Calculated properties

r²SCAN run on ZrFe4Al8 (I4/mmm) finished: modulus of rigidity = 95 GPa, elastic modulus (E) = 228 GPa
r²SCAN+rVV10 run on Li2Tl2SnTe4 (Ibam) finished: bulk modulus = 20 GPa
r²SCAN run on CuTi₂ (No. 139) finished: formation energy from the elements = -0.12 eV atom⁻¹; vs experimental value: formation enthalpy = -24.6 kJ/mol, or -0.08499 eV/atom (calorimetry)
HSE06 run on GaMg₇O₁₆V₈ (No. 2) finished: formation energy from the elements = -2.50 eV atom⁻¹
r²SCAN run on Mo₃O₃₆Sc₁₇W (No. 1) (remark: the magnetic order is undecided) finished: net magnetic moment μ = 0.05 μB per atom
RPA, on RPBE's structures run on SrCaSb (I4/mmm), (001) surface finished: CO adsorption energy E_ads calculated within the random-phase approximation (RPA) = -0.16 eV
GGA-PBEsol run on CoW (No. 194), (10-12) surface plane, no spin finished: surface energy γ = 3.64 J/m²
HSE06 run on wolframite-type InO₄V (No. 13) finished: HSE06 conduction-band complexity factor = 2.1, smallest principal electron effective mass (HSE06) = 1.27 mₑ, maximum eigenvalue of the electron effective mass tensor at the HSE06 level = 7.57 mₑ, smallest HSE06-calculated vertical energy difference between the electron band and the next band near the CB edge = 0.55 eV, assured Fermi surface complexity factor for electrons from HSE06 = 1.9, assured electron density-of-states effective mass (HSE06) = 2.98 mₑ
r²SCAN run on HfZr4O (C2/c), (331) surface finished: workfunction = 3.10 eV
HSE06 run on Sb2TeS2 (R3m) finished: calculated minimum vertical gap between the valence and conduction bands = 0.90 eV, calculated band gap with SOC = 0.58 eV
the study of adsorption in HSE06 (starting from r²SCAN+rVV10's structures) run on Cu2CdSiTe3Se (Cm), (010) surface (remark: at this coverage) finished: ΔE_H* (HSE06) = 0.63 eV
r²SCAN+rVV10 run on BeHg₂Te₃ (No. 9), (22-1) surface plane finished: surface energy γ = 0.40 J/m²